Q: What does r²SCAN give for tetragonal Mn$_3$Tl$_2$Se$_4$ (space group P4$_2$/mcm)?
A: The volume per atom is 26 Å3/atom.

Task: estimate the r²SCAN+rVV10 result for monoclinic V$_2$CrI$_6$ (space group C2/m).
Answer: volume per atom 32 Å3/atom

Q: What does rev-vdW-DF2 give for monoclinic ZrK$_2$S$_3$ (space group P2$_1$/m)?
A: The volume per atom is 25 Å3/atom.

Task: estimate the r²SCAN result for Ba3LaBi3 (space group R3c).
Answer: volume per atom 41 Å3/atom

Task: estimate the r²SCAN+U result for orthorhombic TiLiO$_2$ (space group Fddd).
Answer: volume per atom 9 Å3/atom

Task: estimate the r²SCAN+U result for monoclinic MnNiNaO$_4$ (space group P2$_1$/m).
Answer: volume per atom 11 Å3/atom

Task: estimate the r²SCAN result for hexagonal Al$_3$PtSc$_2$ (space group P6$_3$/mmc).
Answer: volume per atom 17 Å3/atom

Q: What does r²SCAN+U give for Li2AlCrO4 (space group P2/c)?
A: The volume per atom is 8 Å3/atom.

Experiment gives Tl5Te3 (I4/mcm) a volume of 31.44 Å³/atom (diffraction).
Q: What does r²SCAN give for Tl5Te3 (space group I4/mcm)?
A: The volume per atom is 33 Å3/atom.

Experimentally, Ca3PN (Pm-3m) has a volume of 21.16 Å³/atom (diffraction).
Q: What does GGA-PBE give for cubic antiperovskite Ca$_3$PN?
A: The volume per atom is 21 Å3/atom.

In the lab, HfSiS (P4/nmm) shows a volume of 16.52 Å³/atom (diffraction).
Q: What does r²SCAN give for HfSiS (space group Pnma)?
A: The volume per atom is 18 Å3/atom.

Task: estimate the r²SCAN result for monoclinic Ga$_2$Zn$_3$Te$_6$ (space group C2).
Answer: volume per atom 30 Å3/atom

Experimentally, FeF3 (Fd-3m) has a volume of 17.20 Å³/atom (diffraction).
Q: What does r²SCAN+U give for pyrochlore ferric fluoride?
A: The volume per atom is 17 Å3/atom.

Q: What does r²SCAN give for cubic AgCu$_4$Zr (space group F-43m)?
A: The volume per atom is 14 Å3/atom.

Experimentally, FeF2 (P42/mnm) has a volume of 12.16 Å³/atom (diffraction).
Q: What does r²SCAN+U+rVV10 give for monoclinic iron difluoride (space group C2/m)?
A: The volume per atom is 12 Å3/atom.

Q: What does r²SCAN+U give for orthorhombic Fe$_2$BiBa$_3$O$_9$ (space group Pnnm)?
A: The volume per atom is 14 Å3/atom.

Task: estimate the r²SCAN result for monoclinic Zn$_2$NH$_2$F$_3$ (space group C2).
Answer: volume per atom 11 Å3/atom

Q: What does r²SCAN+U give for CaFe2O4 (space group C2221)?
A: The volume per atom is 15 Å3/atom.

Task: estimate the r²SCAN result for Sm2CuIn3 intermetallic (space group #25).
Answer: volume per atom 25 Å3/atom

Task: estimate the r²SCAN+rVV10 result for trigonal Li$_2$GeC$_3$Br$_4$ (space group P-3m1).
Answer: volume per atom 22 Å3/atom

Q: What does r²SCAN+rVV10 give for Rb2ZrBr6 (space group I4/m)?
A: The volume per atom is 33 Å3/atom.

When CrO2H (Pmn21) is measured, the volume is 7.82 Å³/atom (diffraction).
Q: What does r²SCAN give for orthorhombic chromium(III) oxide hydroxide (space group Pnnm)?
A: The volume per atom is 8 Å3/atom.

Measurements on UVO5 (Pbcm) find a volume of 13.12 Å³/atom (diffraction).
Q: What does r²SCAN+rVV10 give for UVO5 (space group Pma2)?
A: The volume per atom is 13 Å3/atom.

Experiment gives AlPO4 (P3121) a volume of 12.89 Å³/atom (diffraction).
Q: What does GGA-PBE give for orthorhombic aluminium orthophosphate (space group Imm2)?
A: The volume per atom is 20 Å3/atom.

As measured, BaYMn2O6 (P2) has a volume of 11.58 Å³/atom (diffraction).
Task: estimate the GGA-PBE result for BaYMn2O6 (space group Pmma).
Answer: volume per atom 12 Å3/atom

Task: estimate the r²SCAN+rVV10 result for triclinic Cd$_7$Cs$_2$Te$_8$ (space group P1).
Answer: volume per atom 36 Å3/atom

Task: estimate the r²SCAN+rVV10 result for hexagonal CdSi$_4$P$_4$Cl$_2$ (space group P6$_3$mc).
Answer: volume per atom 22 Å3/atom

Task: estimate the r²SCAN result for orthorhombic Sn$_2$Ga$_3$Ni$_5$ (space group Cmcm).
Answer: volume per atom 14 Å3/atom

Task: estimate the r²SCANh result for CuCo3S4 (space group I-42m).
Answer: volume per atom 18 Å3/atom

Q: What does r²SCAN+rVV10 give for Ra2PbSn2S5 (space group P-1)?
A: The volume per atom is 29 Å3/atom.

Task: estimate the r²SCAN result for orthorhombic Au$_8$BaAs (space group Immm).
Answer: volume per atom 21 Å3/atom

In experiments on Na2GeTeO6 (P-31c), the volume is 11.96 Å³/atom (diffraction).
Task: estimate the r²SCAN result for rhombohedral Na$_2$GeTeO$_6$ (space group R-3).
Answer: volume per atom 10 Å3/atom